{"compound": "Ir3Co13", "space_group": "Cmm2", "method": "BEEF-vdW", "net moment [μB per atom]": 1.32}
{"compound": "PtTiHfS6", "space_group": "Cm", "method": "r²SCAN+rVV10", "density [g/cm³]": 5.557, "mean distance to the nearest neighbour [Å]": 2.407, "lattice constant a [Å]": 13.24, "lattice constant b [Å]": 3.531, "lattice constant c [Å]": 8.192, "β of the conventional cell [°]": 106.8}
{"compound": "Cu3Cr", "space_group": "Pmmn", "system": "-2% isotropic strain within the (001) plane", "method": "r2SCAN meta-GGA", "density of states within about 0.2 eV of the Fermi level [states/eV per atom]": 0.449, "largest spin moment on one atom [μB]": 3.590}
{"compound": "LiIrSe2", "space_group": "P-3m1", "system": "at 4 GPa", "method": "HSE06 hybrid DFT", "computed smallest direct gap [eV]": 1.771}
{"compound": "Ag3Sc3Te2Se4", "space_group": "C2/m", "method": "HSE06 hybrid DFT", "shortest distance from Se to its first shell of neighbours [Å]": 2.677, "longest distance from Se to its first shell of neighbours [Å]": 2.989}
{"compound": "IrTi5", "space_group": "C2/m", "method": "PET-MAD-S 1.6 (machine-learned potential)", "bulk modulus [GPa]": 127}
{"compound": "Zn3Sb2", "space_group": "P-3m1", "method": "HSE12s", "computed band gap [eV]": 0.00}
{"compound": "InCuAg2", "space_group": "P3m1", "system": "at 12 gigapascals", "method": "DFT (PBEsol)", "volume [Å³ per atom]": 15.4}
{"compound": "Na6ZnSn2", "space_group": "C2/m", "method": "r2SCAN meta-GGA", "energy of formation [eV per atom]": -0.23}
{"compound": "GaAu3Mg4", "space_group": "R-3m", "method": "PET-OMAD-S (machine-learned potential)", "volume [Å³ per atom]": 17.5}
{"compound": "Nb2WS2Te4", "space_group": "P3m1", "method": "rev-vdW-DF2", "density of states within about 0.2 eV of the Fermi level [states/eV per atom]": 1.005}
{"compound": "Zr2S3Se", "space_group": "Fmm2", "system": "at 8 gigapascals", "method": "GFN1-xTB (tight binding)", "density of states within about 0.2 eV of the Fermi level [states/eV per atom]": 1.144}
{"compound": "U3O8", "space_group": "Cmmm", "system": "+1.5% biaxial strain in the (010) plane", "method": "CHGNet 0.3.0 (machine-learned potential)", "energy relative to the unstrained cell [meV/atom]": 5.534, "mean in-plane stress, positive in tension [GPa]": 3.900}
{"compound": "η-AuSn4", "space_group": "Ccce", "method": "DFT (PBEsol)", "volume [Å³ per atom]": 24.9, "observed": "AuSn4 (Aea2): volume = 24.84 Å³/atom (diffraction)"}
{"compound": "Pb3As2O8", "space_group": "C2/m", "system": "at the lattice parameters of Pb3P2O8", "method": "rev-vdW-DF2", "remark": "doubtful: it relaxed to a cell whose proportions differ from the given one's by over 8%", "hole mass (harmonic mean over directions) [m_e]": 1.714}
{"compound": "Lu2SiSe", "space_group": "R-3m", "method": "HSE06 hybrid DFT", "elastic constant C33 [GPa]": 129.3, "elastic constant C44 [GPa]": 59.78, "Poisson's ratio (Hill average)": 0.214, "longitudinal speed of sound in a polycrystal [km/s]": 4.070, "transverse speed of sound in a polycrystal [km/s]": 2.455, "elastic Debye temperature [K]": 282.6}
{"compound": "B6As5Sb", "space_group": "Cm", "method": "HSE06 hybrid DFT", "volume [Å³ per atom]": 14.3}
{"compound": "TiTa2HfO8", "space_group": "P2/m", "system": "at 5 gigapascals", "method": "PBEsol+DMFT", "computed band gap [eV]": 0.00}
{"compound": "AgSn", "space_group": "Cmmm", "method": "PET-OMAD-S (machine-learned potential)", "energy of formation [eV per atom]": 0.08}
{"compound": "MgLiBN2", "space_group": "I-4m2", "method": "RPA@r²SCAN", "energy of formation [eV per atom]": -1.04}
{"compound": "C6H6Cl6FeO9Ru2", "space_group": "P-1", "system": "at 1 gigapascals", "method": "r2SCAN meta-GGA", "largest spin moment on one atom [μB]": 3.494}
{"compound": "Mo3VS8", "space_group": "P-6m2", "system": "+1.5% biaxial strain in the (0001) plane", "method": "PBEsol+DMFT", "largest lasting moment of a d shell in the paramagnet [μB]": 0.507, "largest instantaneous moment of a d shell [μB]": 1.822, "mass enhancement of the quasiparticles": 1.480}
{"compound": "P8TeSe11", "space_group": "P1", "method": "r²SCAN+D3(BJ)", "remark": "doubtful", "hole mass (harmonic mean over directions) [m_e]": 0.822}
{"compound": "chalcopyrite InAgSe2", "system": "+2.4% uniaxial strain parallel to [001]", "method": "r2SCAN meta-GGA", "volume [Å³ per atom]": 28.2, "observed": "unstrained InAgSe2 (I-42d): volume = 27.27 Å³/atom (diffraction)"}
{"compound": "Ag2NiY3", "space_group": "P4/mmm", "method": "WC", "computed band gap [eV]": 0.00}
{"compound": "Al2CuAgS4", "space_group": "I-42m", "system": "at 5 gigapascals", "method": "DFT (PBEsol)", "volume [Å³ per atom]": 18.3}
{"compound": "TaCs3Se4", "space_group": "I-42m", "method": "DD-RSH-CAM", "computed smallest direct gap [eV]": 4.430}
{"compound": "Hg2Pb3MgTe6", "space_group": "C2", "method": "r2SCAN meta-GGA", "computed band gap [eV]": 0.80}
{"compound": "Ca2Pt2In", "space_group": "C2/c", "method": "r²SCAN+SOC", "density of states within about 0.2 eV of the Fermi level [states/eV per atom]": 0.334}
{"compound": "Cr2VTiN4", "space_group": "P2/m", "method": "MACE-MPA-0 (machine-learned potential)", "highest zone-centre vibration of the computed cell [cm⁻¹]": 524.8, "energy relative to the Pmmm order [meV/atom]": -1.979}
{"compound": "TaAs", "space_group": "Cmcm", "method": "r2SCAN meta-GGA", "volume [Å³ per atom]": 17.0}
{"compound": "Ga4B2As5Sb", "space_group": "P3m1", "method": "r2SCAN meta-GGA", "volume [Å³ per atom]": 20.7}